First-principles data

[r2SCAN meta-GGA] ScBaGeF [P4/nmm], fixed BaScSiF cell: mean distance to the nearest neighbour = 2.700 Å, mean distance from the Ge site to its 4 nearest neighbours = 2.719 Å
[r2SCAN+D3(BJ)] Sr₃Sb₂O₄Te₂ [R-3m]: calculated band gap = 1.38 eV
[DFT (PBEsol)] RhCo3 [P-6m2], on the lattice of FeCo3: net magnetic moment = 1.28 μB/atom
[PBEsol+DMFT] Au₄Cu₄Ru [I4/mmm]: largest lasting moment of a d shell in the paramagnet = 0.655 μB, largest instantaneous moment of a d shell = 1.592 μB, mass enhancement of the quasiparticles = 1.364
[MACE-MPA-0 (machine-learned potential)] PdS [P6₃/mmc], -2% isotropic strain within the (0001) plane: lowest optical phonon at the zone centre (negative if imaginary) = 71.02 cm⁻¹
[r2SCAN+D3(BJ)] COSe [R3m], +3% biaxial strain in the (10-10) plane: lowest optical phonon at the zone centre (negative if imaginary) = 79.94 cm⁻¹
[mTASK] CuZrMg [P4/nmm]: density of states within about 0.2 eV of the Fermi level = 0.321 states/eV per atom
[optB88-vdW] ZnIrMg₂O₆ [R3] (remark: doubtful: it includes the strain energy of another functional's geometry): formation energy = -1.90 eV/atom
[DFT (PBEsol)] GaMn₂Ta [P4/mmm], +2.4% isotropic strain within the (001) plane: lattice constant a = 4.168 Å, lattice constant c = 3.059 Å, density = 11.27 g/cm³, mean distance to the nearest neighbour = 2.585 Å, shortest distance from Ta to its first shell of neighbours = 2.585 Å, longest distance from Ta to its first shell of neighbours = 3.059 Å
[r2SCAN meta-GGA] ZnSiO₃ [Pnma], fixed ZnGeO₃ cell: onset of strong absorption (10 per μm) = 5.067 eV, reflectance at 589 nm = 10.99 %, refractive index at 589 nm = 1.992, extinction coefficient at 589 nm = 0.000, refractive index at 193 nm = 2.348, extinction coefficient at 193 nm = 0.349; vs experiment: unstrained ZnSiO3 (amorphous): refractive index = 1.65 (at 589 nm)
[r2SCAN meta-GGA] rhombohedral NiLaO₃: volume = 11.1 Å³/atom; vs experiment: volume = 11.25 Å³/atom (diffraction)
[MACE-MPA-0 (machine-learned potential)] Ti6Ga2N [Fm-3m]: volume = 15.0 Å³/atom
[HSE06 hybrid DFT] ScCd₂CuTe₄ [Aem2]: density = 5.299 g/cm³, mean distance to the nearest neighbour = 2.687 Å, lattice constant a = 9.045 Å, lattice constant b = 9.126 Å, lattice constant c = 12.81 Å
[DFT (PBEsol)] Mn4PAs3 [Pm]: density of states within about 0.2 eV of the Fermi level = 0.549 states/eV per atom, spin polarisation near the Fermi level = -52.27 %, largest spin moment on one atom = 1.660 μB
[HSE06 hybrid DFT] Ni₂SiO₄ spinel, [111] axis strained uniaxially by -0.5%: net magnetic moment = 0.57 μB/atom
[HSE06 hybrid DFT] CsAuTe [Cmcm]: calculated smallest direct gap = 2.716 eV